Calculated properties

LDA predicts that trigonal CaCd5P4 (No. 164) has a volume of 20.5 Å³/atom.

HSE06 gives tetragonal AgAl4 (No. 87) a computed band gap of 0.00 eV.

HSE06 predicts that MnFe2Ni3 (P4/mmm) has a magnetic moment of 2.28 μB/atom.

PBEsol gives monoclinic KNaMg2Ge4O10F2 (No. 12) (same cell size and shape as KNaMg2Si4O10F2) a lowest optical phonon at the zone centre (negative if imaginary) of 68.10 cm⁻¹.

r2SCAN+D4 predicts that delafossite AgAlO2 (No. 166) (+2.4% (10-10) biaxial strain) has a static dielectric constant of 10.4.

r2SCAN+D3(BJ) predicts that AuNO2F6 (P2/m) (remark: doubtful) has a hole mass (harmonic mean over directions) of 3.995 m_e.

PBEsol gives tetragonal Cd2GeSiAs4 (No. 82) (at a pressure of 3 GPa) a volume of 23.3 Å³/atom.

PBEsol predicts that triclinic In2P2S2TeSe5 (No. 1) has a bulk modulus of 20 GPa.

HSE06 predicts that trigonal GaAl2PAs2 (No. 156) (+2.4% (0001) biaxial strain, out-of-plane dimension fixed) has a computed band gap of 1.93 eV.

LC-ωPBE predicts that monoclinic BiNbO4 (No. 15) (-1% (001) biaxial strain) has a volume of 12.8 Å³/atom. Measurements on unstrained BiNbO4 (P-1) find a volume of 13.55 Å³/atom (diffraction).

r2SCAN predicts that monoclinic Sr2YBiO6 (No. 12) has a formation energy of -2.66 eV/atom.

BEEF-vdW predicts that tetragonal Mo2IrSi3 (No. 123) has a computed band gap of 0.00 eV.

WC gives tetragonal LuScO2S (No. 99) a volume of 16.3 Å³/atom.

LDA gives rhombohedral In7P3As3Sb (No. 160) (remark: doubtful: it includes the strain energy of another functional's geometry) a formation energy of -0.17 eV/atom.

r2SCAN gives CaWO4 (I41/a) (+0.75% shear strain between [001] and [110]) an energy relative to the unstrained cell of 0.079 meV/atom and a shear stress of 0.258 GPa.

LDA predicts that tetragonal Sc2TiInO (No. 123) has a density of states within about 0.2 eV of the Fermi level of 0.840 states/eV per atom and a largest spin moment on one atom of 0.000 μB.

TPSS gives tetragonal Fr2AsCl5 (No. 107) a formation energy of -1.39 eV/atom.

LDA gives tetragonal CdPbBi2 (No. 122) a density of states within about 0.4 eV of the Fermi level of 0.213 states/eV per atom, a shear modulus (Hill average) of 11.55 GPa, a Young's modulus (Hill average) of 31.50 GPa, an elastic constant C11 of 47.96 GPa, an elastic constant C12 of 34.53 GPa and an elastic constant C13 of 33.25 GPa.

r2SCAN predicts that orthorhombic Mn4Fe2SiGe5 (No. 71) has a volume of 14.7 Å³/atom.

SOGGA gives tetragonal RhAu2Zn3 (No. 123) a volume of 14.4 Å³/atom.

r2SCAN predicts that chalcopyrite CuBSe2 (under uniaxial strain of -1.5% in the [001] direction) has a computed smallest direct gap of 1.618 eV.

SevenNet-0+D3(BJ) (machine-learned potential) predicts that trigonal Mg2MnHgTe4 (No. 156) (same cell size and shape as Mg2CdHgTe4) (remark: without LO-TO splitting) has a highest zone-center phonon of 250 cm-1.

mBEEF predicts that hexagonal ZrTiSi (No. 189) has a formation energy of -0.79 eV/atom.

r2SCAN predicts that HfPtGa (P63/mmc) has a density of 14.60 g/cm³, a mean distance to the nearest neighbour of 2.692 Å, a lattice constant a of 4.434 Å, a lattice constant c of 5.925 Å and a mean distance from the Hf site to its 14 nearest neighbours of 2.958 Å.

PET-OMat-S (machine-learned potential) gives c-Zr3N4 (I-43d) (+0.5% biaxial strain in the (110) plane) a volume of 11.2 Å³/atom. In experiments on unstrained Zr3N4 (I-43d), the volume is 10.94 Å³/atom (diffraction).

r2SCAN+SOC predicts that orthorhombic LuTi2AlGa3 (No. 42) has a volume of 17.3 Å³/atom.

MACE-MPA-0 (machine-learned potential) gives orthorhombic HgCd3S2Se2 (No. 25) a volume of 28.4 Å³/atom.

r2SCAN gives hexagonal ZnAl3 (No. 187) a density of states within about 0.2 eV of the Fermi level of 0.389 states/eV per atom, a mean Fermi velocity of 10.70 10⁵ m/s, a Drude plasma energy (mean over directions) of 10.61 eV, a Drude plasma energy (in the basal plane) of 10.61 eV, a Drude plasma energy (along c) of 10.62 eV and a resistivity times mean free path, ρλ (mean over directions) of 6.162 10⁻¹⁶ Ω m².

r2SCAN+rVV10+SOC gives cubic PbZn3S4 (No. 215) a hole mass (harmonic mean over directions) of 0.823 m_e.

MACE-MPA-0 (machine-learned potential) predicts that cubic TaNbMoAu (No. 216) has a lowest optical phonon at the zone centre (negative if imaginary) of 123.4 cm⁻¹.

PBEsol gives orthorhombic Hf3ZrC2N2 (No. 65) a resistivity at 300 K of 12.3 μΩ cm.

HSE06 predicts that rhombohedral Pt3Si2 (No. 166) has a lowest optical phonon at the zone centre (negative if imaginary) of -110.5 cm⁻¹.